Computed values

| Crystal | Symmetry | System | experiment | Theory | Mean atomic volume [A^3/atom] |
|---|---|---|---|---|---|
| Mn2ZnCoGe2 | P-6m2 | - | - | AM05 | 13 |
| Cd2TiSnO6 | R3 | +1% biaxial strain in the (0001) plane | - | r2SCAN | 13 |
| HgSiN2 | P3m1 | - | - | MACE-MPA-0 (machine-learned potential) | 13 |
| CdGeBr6 | R3 | - | - | PBE+D3(BJ) | 30 |
| LiMgH2 | P4/mmm | at 10 GPa | - | LDA | 9 |
| potassium palladium(II) chloride | P4/mmm | - | volume = 28.77 Å³/atom (diffraction) | PBEsol | 29 |
| Sn3C2Ge | Cmc21 | - | - | PET-MAD-S 1.6 (machine-learned potential) | 19 |
| LiPdGaF6 | P-31c | - | - | r2SCAN | 11 |
| RuCo | C2/m | - | - | MACE-MPA-0 (machine-learned potential) | 12 |
| Cd3In | I4/mmm | at 8 gigapascals | - | PBE | 21 |
| NaSnO3 | P4mm | - | - | SevenNet-0 (machine-learned potential) | 15 |
| hexagonal Na3Sb | P63/mmc | -1.5% biaxial strain in the (0001) plane | unstrained Na3Sb (P63/mmc): volume = 29.48 Å³/atom (diffraction) | r2SCAN | 28 |